Mg2V2I3Br5 (Cm)
functional: HSE06+D3(BJ)
remark: not the ground state
cell volume per atom: 27.6 Å³/atom

tetragonal SnAuSr (P4/nmm)
functional: DFT-r2SCAN
cell volume per atom: 28.5 Å³/atom
observed: SnAuSr (Pnma): volume 25.91 Å³/atom (diffraction)